Ni4AuCuSn2 in R-3m was studied in PET-OMat-S (machine-learned potential), where its single-crystal elastic constant C11 equals 228.2 GPa, its single-crystal elastic constant C12 equals 119.8 GPa, its single-crystal elastic constant C13 equals 99.84 GPa, its single-crystal elastic constant C33 equals 228.3 GPa and its single-crystal elastic constant C44 equals 23.95 GPa.
Within r2SCAN+rVV10, VRuSi in P-62m (remark: doubtful: it includes the strain energy of another functional's geometry) is found to have a ΔH_f of -0.52 eV/atom.
Sc2CaZrO6 in R3 was studied in rigid-ion Morse (force field), where its incompressibility equals 176 GPa.
Within DFT (PBEsol), Hf2ZrTiO8 in Pm ([001] axis strained by -3.6%, remaining dimensions unchanged) (remark: doubtful) is found to have a hole eff. mass (directional harmonic avg.) of 2.411 m0 and an energy difference ΔE with respect to the unstrained lattice of 11.85 meV/atom.
Within MACE-MPA-0 (machine-learned potential), BiSbTe3 in R3m (remark: doubtful: it relaxed to a cell whose proportions differ from the given one's by over 8%) is found to have a ΔH_f of -0.01 eV/atom.
Fe3PtNi2 in C2/m (+3% biaxial strain in the (001) plane, other dimensions held) was studied in revPBE, where its magnetization M equals 1.70 μB/atom.
2H-SiGe was studied in SevenNet-l3i5 (machine-learned potential), where its V/N equals 21.9 A^3/atom.
Sc2Ge2Se2S3 in P3m1 (-1% biaxial strain in the (0001) plane) was studied in rVV10, where its energy difference ΔE with respect to the unstrained lattice equals 1.776 meV/atom and its average in-plane normal stress (+ tensile, − compressive) equals -1.223 GPa.
Within PBE+D3(BJ), TaMoS2Se2 in P3m1 (-4.5% biaxial strain parallel to (0001)) is found to have a V/N of 17.8 A^3/atom.
In the lab, unstrained ZnS (F-43m) shows an electron mass of 0.2 m_e (infrared cyclotron resonance in pulsed fields). Within DFT (PBEsol), ZnS in P3m1 (-3% biaxial strain in the (0001) plane, other dimensions held) is found to have an electron effective mass m* of 0.18 m0.
SrCaAsI in Pmm2 (-0.5% biaxial strain in the (001) plane) was studied in r2SCAN meta-GGA, where its calculated E_g equals 1.06 eV.
Within WC, Ti6Co3Al7 in Pmm2 (under 10 GPa pressure) is found to have a near-Fermi-level density of states (DOS, window half-width ≈ 0.4 eV) of 0.868 states/eV per atom and a largest atomic spin magnetic moment of 0.001 μ_B.
NbPtS2Se2 in P2/m was studied in DFT-LDA, where its density of states at the Fermi level equals 0.710 states/eV per atom.
WMoSe2Te2 in P-6m2 (+2.4% biaxial strain in the (0001) plane) was studied in MACE-MPA-0+D3(BJ) (machine-learned potential), where its energy difference ΔE with respect to the unstrained lattice equals 13.91 meV/atom and its average in-plane normal stress (+ tensile, − compressive) equals 4.108 GPa.
Within HSEsol, a sheet of Hf2SSe3 is found to have an E_vac − E_VBM of 6.28 eV.
CsRbSnF6 in P-3m1 (ordered P-3m1 structure with 100% unlike-atom pairs) was studied in DFT-LDA, where its Voigt–Reuss–Hill shear modulus equals 17.00 GPa, its aggregate Young's modulus Y (VRH) equals 43.85 GPa and its ΔE relative to the P3m1 configuration equals 0.076 meV/atom.
TlInNP in R3m was studied in PET-MAD-S 1.6 (machine-learned potential), where its incompressibility equals 81 GPa.
In3GaSe3S in P3m1 (-4.5% biaxial strain parallel to (0001)) was studied in DFT-LDA, where its V/N equals 24.9 A^3/atom.
As measured, SiC (β, cubic, F-43m) has a formation enthalpy of -65.3 kJ/mol, or -0.338 eV/atom (298 K). Within SevenNet-0 (machine-learned potential), SiC in P3m1 is found to have a ΔH_f of -0.28 eV/atom.
Within DFT (PBE), PbTiO3 in Amm2 (-3% (100) biaxial strain, out-of-plane dimension fixed) is found to have a calculated E_g of 1.93 eV.
Within DFT (PBEsol), RuCo2PtSi8 in Pmmm is found to have a near-Fermi-level density of states (DOS, window half-width ≈ 0.4 eV) of 0.328 states/eV per atom.
Within DFT-LDA, Fe2SSe in P-6m2 (under 4 GPa pressure) is found to have a V/N of 12.2 A^3/atom.
Within MACE-MPA-0 (machine-learned potential), ZnPdO2 in Pmna (+1% biaxial strain parallel to (010)) is found to have an energy difference ΔE with respect to the unstrained lattice of 1.186 meV/atom and an average in-plane normal stress (+ tensile, − compressive) of 1.512 GPa.
TiN was studied in DFT (PBEsol), where its near-Fermi-level density of states (DOS, window half-width ≈ 0.2 eV) equals 0.404 states/eV per atom and its ⟨v_F⟩ equals 7.331 10⁵ m/s.